Computed values

According to PBEsol, NiCuSn₃ [P3m1] has an average DOS within approximately ±0.2 eV of the Fermi level of 0.494 states/eV per atom.
At the PBEsol level, ordered CdS₀.₂₅Se₀.₂₅Te₀.₅ [P3m1] (-1% [0001] uniaxial strain) shows a V/N of 30.1 Å³ per atom.
According to WC, ZrCoSb [F-43m] (fixed ZrCoBi cell) has a theoretical min. direct gap of 1.702 eV.
At the PBE level, ordered Ba₀.₅Sr₀.₅Al₄ [Cmmm] (+1.6% [100] uniaxial strain) (remark: without LO-TO splitting) shows a highest phonon wavenumber at q = 0 (without LO–TO splitting) of 348 cm⁻¹.
At the PBE level, LaYAl2O6 [R32] (-1% biaxial strain in the (0001) plane) (remark: without LO-TO splitting) shows a highest phonon wavenumber at q = 0 (without LO–TO splitting) of 748 cm⁻¹.
According to PBEsol, WC-type VN [P-6m2] has a V/N of 8.4 Å³ per atom. As measured, VN (Fm-3m) has a volume of 8.82 Å³/atom (293 K, diffraction).
According to PET-MAD-S 1.6 (machine-learned potential), TiGe [P-3m1] has a V/N of 20.7 Å³ per atom.
At the rev-vdW-DF2 level, γ-TiH [P4₂/mmc] shows an average DOS within approximately ±0.2 eV of the Fermi level of 0.598 states/eV per atom and an average electron speed at the Fermi level of 2.466 10⁵ m/s.
At the PBE level, Ba₃ZrTi₂O₉ [Pmm2] (1.5 GPa) (remark: doubtful) shows a harmonic mean of the directional hole effective masses of 1.236 m₀.
At the r2SCAN level, Ag₂Cu₃NiSi₂ [R3m] (3 GPa) shows an average DOS within approximately ±0.2 eV of the Fermi level of 0.308 states/eV per atom.
At the PBE+D3(BJ) level, HgZnSe2 [P3m1] shows a softest optical mode frequency at q = 0 (negative if unstable) of 26.12 cm⁻¹.
At the PET-OMat-S (machine-learned potential) level, Ru₄Ir [P-3m1] shows a V/N of 13.9 Å³ per atom.
According to r2SCAN, Fe₂GaO₄ [Imma] has a net magnetization of 0.05 μB per atom. In the lab, Fe2GaO4 (spinel, Fd-3m) shows a saturation moment per atom of 0.667 μB (slowly cooled).
According to Stillinger-Weber (force field), a freestanding sheet of MoSeTe has an in-plane ⟨Y_2D⟩ of 88.76 N/m.
At the PET-OMat-S (machine-learned potential) level, B₃AlAs₂Bi₂ [Cm] shows a V/N of 19.7 Å³ per atom.
According to PET-OMat-S (machine-learned potential), VIr₂NiSi₄ [P4/mmm] has a modulus of rigidity (Hill average) of 61.56 GPa, an E_VRH of 168.0 GPa, a VRH Poisson's ratio of 0.365, a longitudinal sound velocity v_l (polycrystalline) of 5.402 km s⁻¹, a polycrystalline transverse sound velocity of 2.492 km s⁻¹ and an elastic-constant Debye temperature T_D of 358.3 K.